At the HSE06 level, wurtzite MgSe (space group P63mc) shows a theoretical min. direct gap of 3.640 eV. When MgSe (zinc blende, F-43m) is measured, the band gap is 4.05 eV (300 K). According to DD-r2SCANH, C40 CrSi2 has a theoretical min. direct gap of 1.040 eV. As measured, it has a smallest direct gap of 0.67 eV (optical absorption). At the rVV10 level, Bi3AsS6 (space group R3m) shows a theoretical min. direct gap of 0.337 eV. At the HSE06 level, HgMg4Se4Te (space group Imm2) shows a theoretical min. direct gap of 2.118 eV. According to LDA, GeSi7 (space group Pmm2) has a theoretical min. direct gap of 0.533 eV. At the r2SCAN50 level, LiScRhSb (space group F-43m) shows a theoretical min. direct gap of 2.938 eV. According to B1WC, OsPSb (space group Pmn21) (constrained to the OsAsSb lattice) has a theoretical min. direct gap of 1.675 eV. At the HSE06 level, LiBaAs (space group P-6m2) shows a theoretical min. direct gap of 1.277 eV. According to PBE0+SOC, Na2TiSe3 (space group Imm2) has a theoretical min. direct gap of 3.385 eV. According to GW (G0W0 from r2SCAN), Sr2Sb2O2S3 (space group C2/m) (biaxially strained by +1.2% in the (001) plane) has a theoretical min. direct gap of 2.010 eV. Measurements on unstrained Sr2Sb2O2S3 (P21/c) find a band gap of 2.44 eV (powder, diffuse reflectance). According to HSE06, MgCd2Se3 (space group P-3m1) has a theoretical min. direct gap of 1.683 eV. According to HSE06+D3(BJ), Cu2PbCl6 (space group R3) (remark: doubtful) has a theoretical min. direct gap of 0.882 eV.